Al₃Si₄Sb₃ [Pm, monoclinic] by r2SCAN+rVV10 => net magnetization 0.00 μB/atom
intermetallic Ir₂FeAl [P4/mmm, tetragonal] by DFT-r2SCAN => mean atomic volume 13.5 Å3/atom
γ-LiV₂O₅ by r2SCAN+U => mean atomic volume 11.6 Å3/atom [expt.: volume = 11.66 Å³/atom (diffraction)]
Mn2MoF7 [C2221] by DFT-HSE06 => theoretical minimum direct energy gap 3.85 eV, theoretical E_g (with SOC) 3.82 eV, D_calc 4.15 g/cm³, energy above the convex hull of competing phases 27 meV atom⁻¹
lanthanum niobium selenide LaNbSe₄ [P2₁/c, monoclinic] by r2SCAN+rVV10 => E_form -1.44 eV atom⁻¹
Ag3VO4 [R3c] by DD-r2SCANH with spin-orbit coupling => difference between the lowest direct and fundamental band gaps (E_dir − E_g) in DD-r2SCANH 0.15 eV
TiVN2 [C2/c] by DFT-r2SCAN => D_calc 5.68 g/cm³, energy above the convex hull of competing phases 27 meV atom⁻¹, atomization energy per atom 6.35 eV atom⁻¹, DOS at E_F 0.12 per eV per atom
lead titanium oxide Pb₅TiO₈ [Cccm, orthorhombic] by DFT-HSE06 => theoretical bandgap 2.37 eV
HfO2 [Pnma] by DFT-r2SCAN => mean atomic volume 14.1 Å3/atom [expt.: HfO2 (P21/c): volume = 11.53 Å³/atom (diffraction)]
potassium bismuth sulfide KBiS [R-3m, rhombohedral] by optB86b-vdW => E_form -0.64 eV atom⁻¹
scandium nitride Sc₇N [R-3m, rhombohedral] by DFT-r2SCAN (remark: the magnetic order is undecided) => largest local moment 0.47 μB, magnetization 0.00 T, Fermi-level spin polarization magnitude 0.00 %, energy of the lowest non-ferromagnetic order relative to the ferromagnetic state -1 meV per magnetic atom
BaYNiO4 [Pnma] by PET-OMat, harmonic, on a structure that the potential relaxed and DFT didn't => wavenumber of the lowest-lying q = 0 optical phonon computed with an ML potential (negative for an unstable mode) 57 cm-1, MLIP highest zone-center phonon frequency without the non-analytical correction 547 cm-1, lowest phonon frequency at cell-doubling wavevectors from a machine-learning potential (negative if imaginary) 34 cm-1, frequency of the most unstable phonon mode with a machine-learned interatomic potential (negative, or 0 if all modes are stable) 0 cm-1, upper limit of the phonon spectrum predicted by an ML potential 547 cm-1, average vibrational frequency calculated with a machine-learned force field 262 cm-1
indium boride In₂B₃ [Fm-3, cubic] by DFT-r2SCAN => E_form 0.41 eV atom⁻¹
MnV2O4 [I41/a] by r2SCAN+U => theoretical minimum direct energy gap 1.39 eV
Li₂MnC₂O₇F [P-1, triclinic] by r2SCAN+U => mean atomic volume 9.9 Å3/atom
Mo₂PN₄ [R-3m, rhombohedral] by r2SCAN+rVV10 => D_calc 6.74 g/cm³, atomization energy per atom 5.60 eV atom⁻¹, DOS at E_F 0.295 per eV per atom
zinc indium chromium sulfide Zn₂InCrS₅ [I4₁22, tetragonal] by r2SCAN+rVV10 => D_calc 4.29 g/cm³, energy above the convex hull of competing phases 101 meV atom⁻¹, atomization energy per atom 3.65 eV atom⁻¹
Fe9Sn [P-1] by DFT-r2SCAN => mean atomic volume 12.5 Å3/atom
intermetallic MnCoIr₂ [I4/mmm, tetragonal] by DFT-r2SCAN => largest local moment 3.24 μB, magnetization 0.02 T, Fermi-level spin polarization magnitude 44 %, energy of the lowest non-ferromagnetic order relative to the ferromagnetic state -166 meV per magnetic atom
RhSF [P6₃mc, hexagonal] by DFT-r2SCAN => net magnetization 0.00 μB/atom
AlBN₂ [I-42d, tetragonal] by DFT-r2SCAN => D_calc 3.43 g/cm³, energy above the convex hull of competing phases 275 meV atom⁻¹, atomization energy per atom 6.07 eV atom⁻¹
Ir3Cu5 [P63/mmc] by DFT-r2SCAN => mean atomic volume 12.8 Å3/atom
barium rhodium selenide Ba₃RhSe₅ [P2₁/m, monoclinic] by DFT-r2SCAN => E_form -1.72 eV atom⁻¹
barium gadolinium oxide BaGdO [P4/nmm, tetragonal] by DFT-r2SCAN => largest local moment 6.92 μB, magnetization 0.00 T, Fermi-level spin polarization magnitude 0.00 %, energy of the lowest non-ferromagnetic order relative to the ferromagnetic state -16 meV per magnetic atom